Computed values

DFT (PBE) gives Si2Ge5C (P-42m) an average volume per atom of 19.8 Å³ per atom. GFN1-xTB (tight binding) gives NbW3S3Se5 (Pm) an average volume per atom of 17.8 Å³ per atom. rVV10 gives BiSbSe2Te (R3m, rhombohedral) an average volume per atom of 31.0 Å³ per atom. GFN1-xTB (tight binding) gives Nb2MoWS4Se4 (Pm, monoclinic) an average volume per atom of 17.5 Å³ per atom. DFT (PBEsol) predicts that HfTiGe2Si2 (C2, monoclinic) has an average volume per atom of 15.7 Å³ per atom. DFT (r2SCAN) gives Ge3Si3N8 (Pm, monoclinic) an average volume per atom of 11.4 Å³ per atom. MACE-MPA-0 (machine-learned potential) predicts that Ba3Zn3As2TeO14 (P321, trigonal) has an average volume per atom of 15.7 Å³ per atom. DFT (PBEsol) gives titanium orthosilicate (P2, monoclinic) an average volume per atom of 15.9 Å³ per atom. DFT (PBEsol) gives Sn4S6TeSe (R3m, rhombohedral) an average volume per atom of 24.7 Å³ per atom. DFT (PBE) predicts that NbSiC2 (R3m, rhombohedral) has an average volume per atom of 12.4 Å³ per atom. DFT (PBE) predicts that diamond-cubic germanium (Fd-3m, cubic) has an average volume per atom of 23.9 Å³ per atom. Measurements on Ge (Fd-3m) find a volume of 22.63 Å³/atom (298 K, diffraction). SevenNet-0 (machine-learned potential) predicts that Hf2NbZr3Zn6 (Cmm2, orthorhombic) has an average volume per atom of 18.5 Å³ per atom.